Simulation summary

PBEsol gives Cs$_2$RbPF$_6$ in Fm-3m (on the lattice of Cs2RbAsF6) a theoretical smallest direct gap of 3.844 eV. HSE06 gives Cd4MgSe5 in R-3m (on the lattice of Ca4MgSe5) a theoretical smallest direct gap of 0.890 eV. HSE06 predicts that ordered Ti$_{0.5}$Hf$_{0.5}$C in R-3m has a density of states within about 0.2 eV of the Fermi level of 0.100 states/eV per atom. r2SCAN gives LuAuOSe in Cmme a theoretical band gap of 0.7 eV. DD-r2SCANH gives MgCd$_2$SeTe$_2$ in Cm (at 4 GPa) a theoretical band gap of 2.5 eV. PET-OMat-S (machine-learned potential) gives V$_2$W$_3$CN$_4$ in P3m1 (remark: without LO-TO splitting) a top optical phonon of 673 cm⁻¹. r2SCAN gives CaMgPO4F in C2/c (+2.25% shear strain between [100] and [010]) (remark: without LO-TO splitting) a top optical phonon of 1066 cm⁻¹. vdW-DF2 predicts that Zn$_3$CdS$_2$Se$_2$ in Cm has a hole mass (harmonic mean over directions) of 0.230 m_e, a shear modulus (Hill average) of 21.26 GPa, a Young's modulus (Hill average) of 55.65 GPa, a highest zone-centre vibration of the computed cell of 268.1 cm⁻¹, an energy of mixing from Cd2SSe and Zn2SSe in the Cm structure of 7.586 meV/atom and a Poisson's ratio (Hill average) of 0.309. PBEsol gives strontium hexafluorogermanate (SrGeF$_6$) in R-3 an energy of formation of -3.1 eV per atom. PBEsol gives Cu$_3$ScAl$_2$O$_6$ in C2/m a theoretical band gap of 2.1 eV. vdW-DF3-opt1 gives LiHfRhSi in F-43m a volume of 14 Å³ per atom. r2SCAN+D3(BJ) gives Mg3Zn2O5 in C2/m (+1.5% biaxial strain in the (010) plane) a volume of 10 Å³ per atom. PBEsol gives barium disulfide (BaS$_2$) in I4/mcm an energy of formation of -1.5 eV per atom. HSE06 predicts that Pb$_6$CdTe$_7$ in I4/mmm has a theoretical band gap of 0.9 eV. PBEsol gives TiWC in Cm a bulk modulus of 274 GPa. MACE-MPA-0 (machine-learned potential) predicts that Ni$_2$HfGe$_2$ in I4/mmm has a lowest optical phonon at the zone centre (negative if imaginary) of 75.22 cm⁻¹. PET-MAD-S 1.6 (machine-learned potential) predicts that Y$_4$HfZrN$_6$ in C2/m (-3.6% biaxial strain in the (001) plane) (remark: without LO-TO splitting) has a top optical phonon of 582 cm⁻¹. PBEsol gives Be$_2$Si$_2$P$_3$Sb in C2 a lowest optical phonon at the zone centre (negative if imaginary) of 127.6 cm⁻¹. r2SCAN+SOC predicts that Nb$_5$Mo in P4/mmm has a density of states within about 0.2 eV of the Fermi level of 1.138 states/eV per atom. HSE06 predicts that BaSrRhNiO$_6$ in F-43m (remark: without LO-TO splitting) has a top optical phonon of 729 cm⁻¹. HSE06 gives ordered HfSe$_{0.5}$S$_{0.5}$ in Imma an energy of formation of -1.3 eV per atom. HSE06 gives Ti$_4$Ru in I4/m (on the lattice of Zr4Ru) a density of states within about 0.2 eV of the Fermi level of 0.933 states/eV per atom. GW (G₀W₀@HSE06) gives beta-beryllium oxide a theoretical band gap of 10.6 eV. Measurements on BeO (wurtzite, P63mc) find a band gap of 10.6 eV. PET-OMAD-S (machine-learned potential) predicts that chalcopyrite silver aluminum telluride (+1.6% uniaxial strain along [110]) has an energy relative to the unstrained cell of 0.978 meV/atom and a uniaxial stress, positive in tension of 0.662 GPa. PET-OMat-S+D3(BJ) (machine-learned potential) gives CsBiS$_2$ in R3m an elastic constant C44 of 20.73 GPa, a Poisson's ratio (Hill average) of 0.285, a longitudinal speed of sound in a polycrystal of 3.421 km/s, a transverse speed of sound in a polycrystal of 1.875 km/s and an elastic Debye temperature of 200.3 K. HSE06 predicts that Nb6C2ON3 in Cm (+2.4% biaxial strain in the (001) plane, other dimensions held) has a theoretical band gap of 0.0 eV. PET-OMAD-S+D3(BJ) (machine-learned potential) gives Mg$_2$Hg$_3$Zn$_3$Se$_8$ in P3m1 a volume of 25 Å³ per atom. PBEsol predicts that fluorite-type AuIn$_2$ (+1.5% uniaxial strain along [110]) (remark: without LO-TO splitting) has a top optical phonon of 122 cm⁻¹. rSCAN gives Ti2Ga in I4/mmm a density of states within about 0.2 eV of the Fermi level of 0.558 states/eV per atom and a mean Fermi velocity of 3.512 10⁵ m/s. r2SCAN+rVV10 gives PdNi$_2$Ge$_4$ in R-3m (+4.5% biaxial strain in the (0001) plane) a theoretical band gap of 0.0 eV. Stillinger-Weber (force field) predicts that Hg$_3$ZnS$_2$Te$_2$ in Pmm2 has a bulk modulus of 58 GPa. PET-OMAD-S (machine-learned potential) gives Ag5Sn in P-62m an energy of formation of 0.0 eV per atom.